Computed values

Formula & Symmetry & Functional & Mean atomic volume [A^3/atom] & observed \\
\hline
Ni6GeSi2 & P-62c & r2SCAN & 11 & - \\
Ca2SiS4 & Pnma & r2SCAN & 25 & - \\
AuCa$_{2}$Si & Amm2 & r2SCAN & 25 & - \\
CuIn & C2/m & r2SCAN & 17 & - \\
Sr2ScSn2 & P4/mbm & r2SCAN & 32 & - \\
Mg$_{4}$AsCl$_{5}$ & C2/m & r2SCAN+rVV10 & 22 & - \\
ZnCu$_{2}$Zr & Fm$\bar{3}$m & PBE & 15 & volume 14.75 Å³/atom (diffraction) \\
Ga$_{2}$Pd$_{2}$Ac & I4/mmm & r2SCAN & 21 & - \\
AuCaCl & R$\bar{3}$m & r2SCAN & 27 & - \\
PbS$_{2}$ (lead disulfide) & R$\bar{3}$m & r2SCAN+rVV10 & 25 & - \\
Er4ReHO3(C2O4)2(HPO3)3·8H2O & P1 & r2SCAN & 10 & - \\
LaTeBr & Pmmn & r2SCAN+D4 & 40 & - \\
La2PO2 & Cmce & r2SCAN & 22 & - \\
Al$_{8}$Mn$_{4}$Sc & I4/mmm & r2SCAN & 15 & volume 14.99 Å³/atom (diffraction) \\
Ca3TeO6 & P21/c & PBEsol & 13 & - \\
AgLa$_{2}$ & I4/mmm & PBE & 31 & - \\
Li$_{2}$NH (dilithium imide) & Pnma & r2SCAN+rVV10 & 8 & - \\
Y$_{2}$CaCF$_{4}$ & R$\bar{3}$m & HSE06 & 14 & - \\
Co$_{2}$Mg$_{3}$Sm$_{4}$ & P2/m & r2SCAN & 25 & - \\
LiOH·H$_{2}$O & C2/m & r2SCAN & 7 & volume 7.59 Å³/atom (diffraction) \\
RbPd5 & P6/mmm & PBE & 20 & - \\
RbSi$_{3}$P$_{3}$ & Cmc2$_{1}$ & r2SCAN+rVV10 & 24 & - \\
Fe$_{4}$MgLiP$_{4}$ & Cmmm & PBE & 13 & - \\
Pb3ZnTiGe4O14 & C2 & r2SCAN & 14 & - \\
NbSe2Cl2 & C2/m & r2SCAN & 25 & NbSe2Cl2 (P-1): volume 23.68 Å³/atom (diffraction) \\
BaSeO$_{3}$ (barium selenite) & P2$_{1}$/m & r2SCAN & 17 & - \\
ReW$_{3}$SiP$_{5}$ & Cm & r2SCAN & 15 & - \\
ZnMoO$_{4}$ (zinc molybdenum oxide) & P2/c & r2SCAN+rVV10 & 11 & ZnMoO4 (P-1): volume 14.27 Å³/atom (diffraction) \\
Rb$_{2}$O (rubidium(I) oxide) & P$\bar{3}$m1 & r2SCAN+rVV10 & 28 & Rb2O (Fm-3m): volume 25.52 Å³/atom (diffraction) \\
Zr$_{2}$Hf & C2/m & r2SCAN & 23 & - \\
NdCoAl$_2$ & Cmcm & r2SCAN & 19 & - \\
Ru$_{2}$ScEr & P4/mmm & PBEsol & 17 & - \\